Benchmark for Gd2C (R-3m)

### Net moment
| source | value | notes |
|---|---|---|
| r2SCAN+rVV10 | 5.18 μB/atom | calculated |
| optB86b-vdW | 5.067 μB/atom | calculated |
| vdW-DF-cx+U | 5.136 μB/atom | calculated |
| PBEsol | 5.095 μB/atom | calculated |
| PBEsol+SOC | 5.057 μB/atom | calculated |
| r2SCAN | 5.165 μB/atom | calculated |
| HSE06 | 5.133 μB/atom | calculated |
| vdW-DF-cx | 5.09 μB/atom | calculated |
| PBEsol+U | 5.136 μB/atom | calculated |
| measured | 5.2 μB | saturation moment per atom, anti-CdCl2-type layered rhombohedral, single crystal, 2 K, vibrating sample magnetometry |